Simulation summary

Measurements on N2 (Pa-3) find an optical gap of 8.5 eV (film, 6 K, VUV absorption). We ran DD-r²SCANH on alpha-N [Pa-3] and found that its computed smallest direct gap is 14.58 eV.